Calculated properties

Formula	Space group	Case	Method	Result	experiment
TaNbTiN3	#174	-	DFT (PBEsol)	unit-cell parameter a 5.139 Å; unit-cell parameter c 2.849 Å; density 9.268 g/cc; average nearest-neighbor distance ⟨dNN⟩ 2.063 Å	-
Ag6Mn2O7	#13	-	PBE+U	unit-cell parameter a 8.188 Å; unit-cell parameter b 5.573 Å; unit-cell parameter c 10.78 Å; angle β between the conventional lattice vectors a and c 113.8 deg	-
BaCoF4	#36	ε_biax = +0.5% in the (001) plane	r2SCAN meta-GGA	unit-cell parameter a 4.207 Å; unit-cell parameter b 14.51 Å; unit-cell parameter c 5.853 Å; density 5.061 g/cc; average nearest-neighbor distance ⟨dNN⟩ 2.117 Å; minimum first-shell coordination distance d_min of Ba 2.629 Å	BaCoF4 (Cmc21): a = 4.21, b = 14.628, c = 5.852 Å (diffraction, on the paper's own axes); unstrained BaCoF4 (Cmc21): density = 4.98 g/cm³ (single crystal)
Au2Ni3Sn2	#12	-1.5% axial strain in the [001] direction	DFT (PBE)	unit-cell parameter a 12.16 Å; unit-cell parameter b 4.054 Å; unit-cell parameter c 5.203 Å; density 10.98 g/cc; average nearest-neighbor distance ⟨dNN⟩ 2.589 Å; minimum first-shell coordination distance d_min of Ni 2.578 Å	-